Calculated properties

Compound & Symmetry & Case & Functional & Result & experiment \\
\hline
LaCo4B & P6/mmm & spins ferromagnetic & PBEsol & unit cell dimension a 5.059 Å; unit-cell parameter c 6.733 Å; density 8.577 g/cm3; average nearest-neighbour interatomic distance 2.248 Å & LaCo4B (CeCo4B type, P6/mmm): a = 5.185 Å (298 K) \\
WCr2PtC & P4/mmm & -0.5% biaxial strain in the (001) plane & r2SCAN & unit cell dimension a 3.924 Å; unit-cell parameter c 4.082 Å; density 13.08 g/cm3; average nearest-neighbour interatomic distance 2.140 Å; shortest center-to-vertex distance in the C coordination polyhedron 1.962 Å; longest C bond length in the first coordination shell 2.041 Å & - \\
CuNCO & Cm & uniaxial strain ∥ [010]: +1.2% & r2SCAN & unit cell dimension a 6.619 Å; b lattice parameter 11.59 Å; unit-cell parameter c 5.557 Å; density 3.290 g/cm3; average nearest-neighbour interatomic distance 1.370 Å; shortest center-to-vertex distance in the O coordination polyhedron 1.177 Å & - \\
LiMgIr$_{4}$Sn$_{4}$ & Pmm2 & +0.75% isotropic strain within the (001) plane & r2SCAN & unit cell dimension a 4.367 Å; b lattice parameter 4.454 Å; unit-cell parameter c 9.564 Å; density 11.38 g/cm3; average nearest-neighbour interatomic distance 2.678 Å; shortest center-to-vertex distance in the Mg coordination polyhedron 2.750 Å & - \\
Sn$_{4}$C$_{2}$TeSe & P-6m2 & - & r2SCAN & unit cell dimension a 3.745 Å; unit-cell parameter c 13.39 Å; density 7.205 g/cm3; average nearest-neighbour interatomic distance 2.629 Å & - \\
Cu$_{2}$AsCl & P3m1 & under 4.5 GPa & r2SCAN & unit cell dimension a 3.297 Å; unit-cell parameter c 6.866 Å; density 6.101 g/cm3; average nearest-neighbour interatomic distance 2.330 Å; shortest center-to-vertex distance in the Cl coordination polyhedron 2.217 Å; longest Cl bond length in the first coordination shell 2.463 Å & - \\
Pb$_{5}$S$_{2}$SeTe$_{2}$ & I4mm & +1% isotropic strain within the (110) plane & r2SCAN & unit cell dimension a 4.438 Å; unit-cell parameter c 32.37 Å; density 7.470 g/cm3; average nearest-neighbour interatomic distance 2.928 Å; shortest center-to-vertex distance in the Te coordination polyhedron 3.082 Å; longest Te bond length in the first coordination shell 3.649 Å & - \\
IrNi$_{5}$ & P-62m & under 16 GPa & PBEsol & unit cell dimension a 4.252 Å; unit-cell parameter c 4.029 Å; density 12.79 g/cm3; average nearest-neighbour interatomic distance 2.446 Å; shortest center-to-vertex distance in the Ni coordination polyhedron 2.438 Å; longest Ni bond length in the first coordination shell 2.489 Å & - \\
C$_{15}$H$_{7}$Cl$_{2}$N$_{4}$O$_{2}$ & P2$_{1}$/c & under 0.5 GPa & r2SCAN+D3(BJ) & unit cell dimension a 6.560 Å; b lattice parameter 10.01 Å; unit-cell parameter c 20.59 Å; density 1.744 g/cm3; average nearest-neighbour interatomic distance 1.217 Å; shortest center-to-vertex distance in the O coordination polyhedron 1.233 Å & C15H7Cl2N4O2 (P21/c): a = 6.872 Å (single crystal, 293 K, single-crystal X-ray diffraction, on the paper's own axes) \\
Sr$_{2}$AlNbO$_{6}$ & Fm-3m & +1.5% isotropic strain within the (111) plane & HSE06 & unit cell dimension a 7.828 Å; density 5.418 g/cm3; average nearest-neighbour interatomic distance 2.098 Å; shortest center-to-vertex distance in the O coordination polyhedron 1.932 Å; longest O bond length in the first coordination shell 1.982 Å; lattice strain Δd/d$_{0}$ of the (111) planes -0.790 % & unstrained Sr2AlNbO6 (Fm-3m): a = 7.779 Å (295 K, X-ray powder diffraction) \\
AgCuAu$_{2}$Sn$_{2}$ & Immm & uniaxial strain ∥ [100]: +1% & r2SCAN & unit cell dimension a 4.074 Å; b lattice parameter 4.206 Å; unit-cell parameter c 13.50 Å; density 11.53 g/cm3; average nearest-neighbour interatomic distance 2.749 Å; shortest center-to-vertex distance in the Cu coordination polyhedron 2.748 Å & - \\
LaZnGeI & R-3m & - & r2SCAN+D3(BJ) & unit cell dimension a 4.326 Å; unit-cell parameter c 42.94 Å; density 5.780 g/cm3; average nearest-neighbour interatomic distance 2.865 Å & - \\
ScZrBi & P4/nmm & - & PBEsol & unit cell dimension a 4.225 Å; unit-cell parameter c 7.935 Å; density 8.094 g/cm3; average nearest-neighbour interatomic distance 2.980 Å & - \\
C$_{16}$H$_{10}$HgN$_{4}$O$_{2}$ & P-1 & under 4 GPa & r2SCAN+D3(BJ) & unit cell dimension a 4.454 Å; b lattice parameter 6.738 Å; unit-cell parameter c 10.62 Å; density 2.817 g/cm3; average nearest-neighbour interatomic distance 1.194 Å; shortest center-to-vertex distance in the Hg coordination polyhedron 2.036 Å & C16H10HgN4O2 (P-1): a = 4.555, b = 7.537, c = 10.635 Å (single crystal, 85 K, single-crystal X-ray diffraction, on the paper's own axes) \\
C4H8N3O4As & P1 & - & r2SCAN+D3(BJ) & unit cell dimension a 4.569 Å; unit-cell parameter c 6.685 Å; density 2.050 g/cm3; average nearest-neighbour interatomic distance 1.175 Å; shortest center-to-vertex distance in the As coordination polyhedron 1.497 Å; longest As bond length in the first coordination shell 1.732 Å & - \\
Zr$_{4}$Ti$_{4}$CuAg$_{3}$ & Cm & +1.5% isotropic strain within the (010) plane & r2SCAN & unit cell dimension a 8.973 Å; b lattice parameter 8.680 Å; unit-cell parameter c 6.255 Å; density 6.888 g/cm3; average nearest-neighbour interatomic distance 2.814 Å; shortest center-to-vertex distance in the Zr coordination polyhedron 2.934 Å & - \\
TlFeMo$_{2}$O$_{8}$ & P-3m1 & - & PBE+U & unit cell dimension a 5.761 Å; unit-cell parameter c 7.615 Å & - \\
Mn6GaGe & P-6m2 & - & r2SCAN & unit cell dimension a 5.460 Å; unit-cell parameter c 4.410 Å; density 6.883 g/cm3; average nearest-neighbour interatomic distance 2.698 Å & - \\
Na$_{4}$GaCl$_{5}$ & C2/m & - & HSE06 & unit cell dimension a 13.52 Å; b lattice parameter 4.041 Å; unit-cell parameter c 10.01 Å; density 2.369 g/cm3; average nearest-neighbour interatomic distance 2.830 Å; angle between the a and c axes of the conventional cell 119.7 deg & - \\
Ga$_{6}$As$_{3}$P$_{2}$Sb & Cm & uniaxial strain ∥ [001]: +2% & r2SCAN & unit cell dimension a 6.960 Å; b lattice parameter 11.97 Å; unit-cell parameter c 7.146 Å; density 4.909 g/cm3; average nearest-neighbour interatomic distance 2.432 Å; shortest center-to-vertex distance in the As coordination polyhedron 2.369 Å & - \\
LaY3Co2In2 & Cm & +2% biaxial strain in the (001) plane & r2SCAN & unit cell dimension a 15.29 Å; b lattice parameter 3.799 Å; unit-cell parameter c 6.977 Å; density 6.180 g/cm3; average nearest-neighbour interatomic distance 2.644 Å; shortest center-to-vertex distance in the La coordination polyhedron 2.505 Å & - \\
C$_{4}$H$_{5}$IN$_{2}$O & P-1 & - & HSE06+D3 & unit cell dimension a 6.237 Å; b lattice parameter 7.363 Å; unit-cell parameter c 7.776 Å; density 2.329 g/cm3; average nearest-neighbour interatomic distance 1.239 Å; shortest center-to-vertex distance in the O coordination polyhedron 1.341 Å & a = 6.526, b = 7.349, c = 7.64 Å (single crystal, 293 K, single-crystal diffraction, on the paper's own axes) \\
Sr2Nb2O7 & Cmc21 & -1.6% uniaxial strain along [001] & r2SCAN & unit cell dimension a 3.986 Å; b lattice parameter 27.00 Å; unit-cell parameter c 5.644 Å; density 5.172 g/cm3; average nearest-neighbour interatomic distance 2.014 Å; shortest center-to-vertex distance in the O coordination polyhedron 1.822 Å & Sr2Nb2O7 (Cmc21): a = 3.933, b = 26.726, c = 5.683 Å (diffraction, on the paper's own axes); unstrained Sr2Nb2O7 (Cmc21): density = 5.206 g/cm³ (from XRD lattice parameters) \\
Mg$_{2}$In$_{3}$MnS$_{8}$ & R-3m & - & r2SCAN & unit cell dimension a 7.582 Å; unit-cell parameter c 18.33 Å; density 3.847 g/cm3; average nearest-neighbour interatomic distance 2.489 Å; shortest center-to-vertex distance in the S coordination polyhedron 2.435 Å; longest S bond length in the first coordination shell 2.623 Å & - \\
anorpiment (As$_{2}$S$_{3}$) & - & under 0.5 GPa & r2SCAN+D3(BJ) & unit cell dimension a 5.731 Å; b lattice parameter 8.704 Å; unit-cell parameter c 10.18 Å; density 3.412 g/cm3; average nearest-neighbour interatomic distance 2.257 Å; shortest center-to-vertex distance in the As coordination polyhedron 2.251 Å & As2S3 (P-1): a = 5.758, b = 8.717, c = 10.268 Å (single crystal, single-crystal X-ray diffraction, on the paper's own axes); As2S3 (phase not stated) at ambient pressure: density = 3.43 g/cm³ (printed as specific gravity) \\
Ge2Sn2TeSSe2 & No. 8 & at 2 GPa & r2SCAN+rVV10 & unit cell dimension a 14.09 Å; b lattice parameter 4.040 Å; unit-cell parameter c 8.631 Å; density 5.938 g/cm3; average nearest-neighbour interatomic distance 2.594 Å; shortest center-to-vertex distance in the Sn coordination polyhedron 2.593 Å & - \\
cubic SrSi$_{2}$ & - & - & r2SCAN & unit cell dimension a 6.540 Å; density 3.415 g/cm3; average nearest-neighbour interatomic distance 2.682 Å & a = 6.54 Å (SrSi2 type), density = 3.35 g/cm³ (cubic) \\
EuOs2Fe10 & Immm & - & PBE+U & unit cell dimension a 4.688 Å; b lattice parameter 8.464 Å; unit-cell parameter c 8.790 Å & - \\
Ti3WRu3Co & P4mm & - & r2SCAN & unit cell dimension a 3.048 Å; unit-cell parameter c 12.25 Å; density 10.06 g/cm3; average nearest-neighbour interatomic distance 2.628 Å & - \\
Zn$_{3}$CuS$_{4}$ & P-43m & uniaxial strain ∥ [111]: +3% & r2SCAN & unit cell dimension a 5.360 Å; density 4.188 g/cm3; average nearest-neighbour interatomic distance 2.301 Å; shortest center-to-vertex distance in the S coordination polyhedron 2.284 Å; longest S bond length in the first coordination shell 2.347 Å; average Poisson strain -0.849 % & - \\
V$_{3}$SbRh$_{12}$ & Im-3m & - & r2SCAN & unit cell dimension a 7.633 Å; density 11.27 g/cm3; average nearest-neighbour interatomic distance 2.649 Å & - \\
MgZn$_{2}$O$_{3}$ & P-3m1 & - & HSE06 & unit cell dimension a 3.010 Å; unit-cell parameter c 14.76 Å; density 5.824 g/cm3; average nearest-neighbour interatomic distance 2.124 Å; shortest center-to-vertex distance in the Zn coordination polyhedron 2.137 Å; longest Zn bond length in the first coordination shell 2.145 Å & - \\